Calculated properties

Q: What does BEEF-vdW give for V4InGaC2 (vanadium indium gallium carbide) (P-6m2, no. 187)?
A: The DOS within ~0.2 eV of EF is 0.637 states/eV per atom.

Q: What does LDA give for NbZr2C (niobium zirconium carbide) (Cmcm, no. 63) (+1% (010) biaxial strain)?
A: The DOS within ~0.2 eV of EF is 0.892 states/eV per atom.

Q: What does HSE06 give for LuAuF6 (lutetium gold fluoride) (R-3, no. 148)?
A: The DOS within ~0.2 eV of EF is 0.743 states/eV per atom.

Q: What does vdW-DF-C09 give for CaAg4P2 (calcium silver phosphide) (Cmmm, no. 65) (+0.8% (001) biaxial strain)?
A: The DOS within ~0.2 eV of EF is 0.256 states/eV per atom, the strain energy per atom is 0.927 meV atom⁻¹ and the average in-plane stress (σxx + σyy)/2 (tensile > 0) is 1.022 GPa.

Q: What does MS-PBEl give for Sc3InS (scandium indium sulfide) (Pm-3m, no. 221)?
A: The DOS within ~0.2 eV of EF is 0.542 states/eV per atom.

Q: What does AM05 give for BaScIn2 (P4/mmm) (on the lattice of BaYIn2)?
A: The DOS within ~0.2 eV of EF is 0.838 states/eV per atom and the average band velocity magnitude at EF is 3.710 10⁵ m/s.

Task: estimate the vdW-DF-cx result for LaMn2Si2 (lanthanum manganese silicide) (I4/mmm, no. 139).
Answer: DOS within ~0.2 eV of EF 0.614 states/eV per atom, degree of spin polarisation around EF -7.59 % and largest atomic spin magnetic moment 1.783 μ_B
In the lab, it shows an ordered moment of 2.74 μB (for Mn, 4.2 K, neutron powder diffraction).

Q: What does HSEsol give for Ta3Al5 intermetallic (Fmm2, no. 42)?
A: The DOS within ~0.2 eV of EF is 0.443 states/eV per atom.

Q: What does LDA (VWN) give for TiNbSe4 (titanium niobium selenide) (P2/m, no. 10)?
A: The DOS within ~0.2 eV of EF is 0.520 states/eV per atom.

Task: estimate the r2SCAN result for In2Ga2TiN5 (indium gallium titanium nitride) (R3m, no. 160).
Answer: DOS within ~0.2 eV of EF 0.138 states/eV per atom, degree of spin polarisation around EF 13.52 % and largest atomic spin magnetic moment 0.438 μ_B

Task: estimate the PBEsol result for K3O4Br (I4/mmm, no. 139).
Answer: DOS within ~0.2 eV of EF 1.542 states/eV per atom

Task: estimate the LDA result for Ir2RhAl3 intermetallic (Cmmm, no. 65) (+2% biaxial strain parallel to (001), zero out-of-plane strain).
Answer: DOS within ~0.2 eV of EF 0.381 states/eV per atom

Q: What does HSE06 give for CrFePt2 (I-4m2)?
A: The DOS within ~0.2 eV of EF is 0.383 states/eV per atom and the largest atomic spin magnetic moment is 3.702 μ_B.

Task: estimate the HSE06 result for YScGe (yttrium scandium germanide) (P4/nmm, no. 129).
Answer: DOS within ~0.2 eV of EF 0.446 states/eV per atom, Hill-averaged shear modulus GH 60.50 GPa, Hill Young's modulus EH 144.2 GPa, elastic stiffness constant C11 139.2 GPa, elastic stiffness constant C12 53.87 GPa and elastic stiffness constant C13 34.36 GPa

Task: estimate the r2SCAN result for B2 AlRu (uniaxially strained by -1.5% along [111]).
Answer: DOS within ~0.2 eV of EF 0.740 states/eV per atom, average band velocity magnitude at EF 5.902 10⁵ m/s, direction-averaged ωp 8.069 eV, bare in-plane plasma frequency ωp,ab 8.033 eV, c-axis Drude plasma frequency 8.141 eV and mean ρ0 × λ over crystal directions 5.544 10⁻¹⁶ Ω m²

Q: What does r2SCAN give for Ir2CaSiGe (I4mm, no. 107) (+2% biaxial strain parallel to (100), zero out-of-plane strain)?
A: The DOS within ~0.2 eV of EF is 0.252 states/eV per atom, the strain energy per atom is 12.75 meV atom⁻¹ and the average in-plane stress (σxx + σyy)/2 (tensile > 0) is 5.606 GPa.

Q: What does HSEsol give for ScZrN (P-6m2) (-0.75% biaxial strain in the (11-20) plane)?
A: The DOS within ~0.2 eV of EF is 0.213 states/eV per atom, the strain energy per atom is 1.656 meV atom⁻¹ and the average in-plane stress (σxx + σyy)/2 (tensile > 0) is -2.311 GPa.

Task: estimate the WC result for Ti5Ir intermetallic (Cmmm, no. 65).
Answer: DOS within ~0.2 eV of EF 1.689 states/eV per atom

Q: What does r2SCAN give for Au4Al3 intermetallic (Immm, no. 71) (keeping the Pd4Al3 lattice)?
A: The DOS within ~0.2 eV of EF is 0.163 states/eV per atom.

Q: What does WC give for Ca2NiPd intermetallic (Fm-3m, no. 225)?
A: The DOS within ~0.2 eV of EF is 0.431 states/eV per atom and the average band velocity magnitude at EF is 4.178 10⁵ m/s.

Task: estimate the SCAN result for MgY3N (Pm-3m) (-3% biaxial strain in the (001) plane) (remark: doubtful: the average over energy may be far from the value at the Fermi level itself, and can even change the other way).
Answer: DOS within ~0.2 eV of EF 0.922 states/eV per atom

Task: estimate the TASK result for Al5N4Sb (R3m).
Answer: DOS within ~0.2 eV of EF 0.075 states/eV per atom

Task: estimate the r2SCAN result for HfRuTiSi2 (hafnium ruthenium titanium silicide) (I-4m2, no. 119) (keeping the HfRuNiSi2 lattice).
Answer: DOS within ~0.2 eV of EF 0.495 states/eV per atom

Q: What does HSE03+SOC give for Ta2NbSi (Ama2) (+0.5% biaxial strain in the (010) plane)?
A: The DOS within ~0.2 eV of EF is 0.860 states/eV per atom, the strain energy per atom is 0.733 meV atom⁻¹ and the average in-plane stress (σxx + σyy)/2 (tensile > 0) is 1.467 GPa.